According to r2SCAN+D4, the (11-20) surface plane of GaIn2As2Sb [P3m1, #156] (film 4.3 angstroms in thickness) has an ionisation energy of 5.25 eV.

According to r2SCAN, zircon-type YAsO4 [I4_1/amd, #141] has a calculated minimum direct band gap of 4.716 eV.

At the mBJ level, Mg3TeO6 [R-3, #148] shows a calculated max. energy gap near E_F of 4.991 eV and a calculated gap between the highest occupied and lowest unoccupied levels of 4.991 eV.

According to RPBE, InSc2YN4 [I-4m2, #119] (remark: doubtful: it includes the strain energy of another functional's geometry) has an E_form of -1.27 eV per atom.

At the SevenNet-l3i5 (machine-learned potential) level, the (100) surface plane of ZnMgO2 [Pmn2_1, #31] (film 9.8 angstroms in thickness) shows a surface energy σ of 1.10 J m-2.

At the PBEsol level, GaCdY3S7 [P6_3, #173] shows an effective mass of electrons of 0.55 mₑ.

According to PBEsol, the V_W[0] defect (next to 5 S and 1 Te) in a sheet of W3S5Te (supercell of 27 atoms) (remark: doubtful) has a conduction band minimum below the vacuum level of 4.84 eV.

At the LDA level, a 2D form of 2H-TaS2 (1L nanosheet) shows an electron work function of 6.15 eV. As measured, TaS2 (P63/mmc) has a work function of 5.6 eV.

At the LDA level, the (110) surface plane of Ag2LiGe [Fm-3m, #225] (film 6.8 angstroms in thickness) shows an electron work function of 4.49 eV.

According to LDA, Ca6As3Br2Cl [P31m, #157] has a calculated energy band gap of 1.60 eV.

At the PBE level, Al2Ga2AsP3 [Fmm2, #42] shows an average nearest-neighbor distance around P (CN = 4) of 2.392 Å.

At the PBE level, the (100) surface plane of ferroelectric orthorhombic HfO2 (film 7.8 angstroms in thickness) (remark: doubtful: it includes the strain energy of another functional's geometry) shows a surface energy σ of 1.16 J m-2.

According to EAM (force field), the (100) surface of Co2AgCu4 [C2/m] (15.8 Å film) has a surface energy σ of 1.80 J m-2.

According to LDA, Zr2Cd2P3Cl3 [C2/m, #12] has a calculated energy band gap of 0.66 eV.

According to r2SCAN, a neutral Fe vacancy in rhombohedral BiFeO3 [R3c] (40-atom cell) has a total magnetization of the cell of 2 μB and a max. atomic spin moment m_s of 3.766 μB.

At the HSE06+D3(BJ) level, the (001) surface of AlN [Fm-3m] (4.0 Å film) shows a conduction band minimum below the vacuum level of 1.53 eV. Experiment gives AlN (wurtzite, P63mc) an electron affinity of 1.9 eV (298 K).